Task: estimate the LDA result for the (11-20) surface plane of PbMn2Cl6 (P-31m, #162) (thickness t = 9.7 Å).
Answer: magnetic moment 1.11 μB/atom

Q: What does r2SCAN give for IrCoPbO6 (P-31m, #162) (remark: doubtful)?
A: The magnetic moment is 0.06 μB/atom.

Q: What does r2SCAN give for the (001) surface plane of ferberite (iron tungstate) (thickness t = 9.8 Å)?
A: The magnetic moment is 0.67 μB/atom.

Q: What does r2SCAN give for the (010) surface of CrRu2 (Pnma) (6.0 Å film) (remark: doubtful)?
A: The magnetic moment is 0.31 μB/atom.

Task: estimate the PBEsol result for Mn9SiGe2 (P-3m1, #164).
Answer: magnetic moment 1.23 μB/atom

Task: estimate the HSE06 result for MnGaGe (P4/nmm).
Answer: magnetic moment 1.25 μB/atom
As measured, MnGaGe (P4/nmm) has a net moment of 0.553 μB/atom (at 4.2 K, from the saturation magnetisation).

Q: What does BLYP give for the (001) surface plane of TiVGe (P4/nmm, #129) (thickness t = 21.0 Å)?
A: The magnetic moment is 0.13 μB/atom.

Q: What does SOGGA11 give for CoNi2Pd4Sb (P4/mmm, #123)?
A: The magnetic moment is 0.45 μB/atom.

Q: What does r2SCAN give for a (110) slab of MnFeAl2 (~8 Å thick, outermost Al replaced by Ti) (remark: doubtful)?
A: The magnetic moment is 1.09 μB/atom.

Task: estimate the PBEsol result for the (010) surface of KSr2RuO5 (Immm) (9.1 Å film) (remark: not the ground state).
Answer: magnetic moment 0.16 μB/atom

Task: estimate the PBEsol result for the (100) surface plane of GdScSi (I4/mmm, #139) (thickness t = 4.2 Å).
Answer: magnetic moment 2.66 μB/atom

Task: estimate the r2SCAN+rVV10 result for the (100) surface of Fe2Al (I4/mmm) (5.7 Å film).
Answer: magnetic moment 1.75 μB/atom

Task: estimate the r2SCAN result for Y4HfTiIr2Si4 (I-42m, #121) (remark: doubtful).
Answer: magnetic moment 0.21 μB/atom

Task: estimate the PBEsol result for Fe3Co3Pt (I4mm, #107) (remark: doubtful: the cells may differ in a second way, such as a distortion that only some of them made, so their differences needn't come from the stated change).
Answer: magnetic moment 1.93 μB/atom

Q: What does PBEsol give for the (100) surface plane of FeCoPd2 (I4/mmm, #139) (thickness t = 5.6 Å)?
A: The magnetic moment is 1.46 μB/atom.

Q: What does r2SCAN give for the (100) surface of YFe2BSi (I4mm) (7.4 Å film)?
A: The magnetic moment is 0.81 μB/atom.

Q: What does HSEsol give for the (110) surface plane of FeCoPt (I4mm, #107) (thickness t = 3.8 Å) (remark: doubtful: the cells may be in different spin or electronic states, so their differences needn't come from the stated change)?
A: The magnetic moment is 1.98 μB/atom.

Q: What does BEEF-vdW give for Cr2CoB2 (P4/mbm, #127)?
A: The magnetic moment is 0.15 μB/atom.

Q: What does HISS give for the (101) surface of Co3PdNi2 (P4/mmm) (4.9 Å film)?
A: The magnetic moment is 1.44 μB/atom.

Q: What does PBEsol+SOC give for PrFeSi (P4/nmm, #129)?
A: The magnetic moment is 0.62 μB/atom.

Q: What does PBEsol give for the (001) surface of CrIrCo2 (Cmcm) (8.0 Å film) (remark: doubtful)?
A: The magnetic moment is 0.27 μB/atom.

Task: estimate the r2SCAN result for FeNi4Pt4 (I4/mmm, #139).
Answer: magnetic moment 0.88 μB/atom

Task: estimate the PBEsol result for the (100) surface of PrMnSi (P4/nmm) (3.9 Å film).
Answer: magnetic moment 1.72 μB/atom

Task: estimate the HSE06 result for the (100) surface plane of PtNi3 (I4/mmm, #139) (thickness t = 5.4 Å) (remark: doubtful: the cells may be in different spin or electronic states, so their differences needn't come from the stated change).
Answer: magnetic moment 0.84 μB/atom